* Ta2Ru3Co3 intermetallic in P4mm, Pt(Co) defect (next to 4 Co, 4 Ru and 4 Ta), 1 out of 12: r2SCAN a-axis length 3.770 angstrom, lattice parameter c 7.490 angstrom, mean dopant–neighbour distance over the 12 closest atoms 2.685 angstrom, volumetric strain based on volume per atom 1.179 %
* SrW2O6 (strontium tungsten oxide) in C2/m: HSE06 a-axis length 5.075 angstrom, lattice constant b 8.805 angstrom, lattice parameter c 5.649 angstrom, mass per unit volume 7.273 g/cc, ⟨d_NN⟩ 1.959 angstrom, conventional unit cell angle β 94.15 deg
* Zn3Ta2O8 (zinc tantalum oxide) in C2/c, H(O) defect (site 3 of 4), 1 out of 16: r2SCAN a-axis length 8.904 angstrom, lattice constant b 8.428 angstrom, lattice parameter c 9.399 angstrom, mean dopant–neighbour distance over the 3 closest atoms 2.001 angstrom, volumetric strain based on volume per atom -0.148 %
* HfZrPtSe6 (hafnium zirconium platinum selenide) in P3m1: r2SCAN+rVV10 a-axis length 3.745 angstrom, lattice parameter c 17.86 angstrom
* rhombohedral KNbO3 in R3m, La substituting for K, 1 in 7: r2SCAN a-axis length 5.664 angstrom, lattice parameter c 6.939 angstrom, mean dopant–neighbour distance over the 12 closest atoms 2.745 angstrom, volumetric strain based on volume per atom -1.232 %
* Al3 As2 Sb1 in P1: PBEsol a-axis length 4.134 angstrom, lattice constant b 7.156 angstrom, lattice parameter c 10.92 angstrom
* bowieite (Rh2S3): r2SCAN a-axis length 8.513 angstrom, lattice constant b 6.005 angstrom, lattice parameter c 6.164 angstrom [measured: a = 8.462, b = 5.985, c = 6.138 Å (diffraction, on the paper's own axes)]
* Y6RhZn intermetallic in C2/m, Al(Zn) defect, 1 out of 4: r2SCAN a-axis length 6.969 angstrom, lattice constant b 6.969 angstrom, lattice parameter c 9.763 angstrom, mean dopant–neighbour distance over the 8 closest atoms 3.039 angstrom, volumetric strain based on volume per atom 0.376 %